C4H12Cl3CuN2 (C2/c): calculated and measured properties

### Volume
| source | value | notes |
|---|---|---|
| r2SCAN+rVV10 | 9.87 Å³/atom | calculated |
| measured | 10.12 Å³/atom | 100 K, diffraction |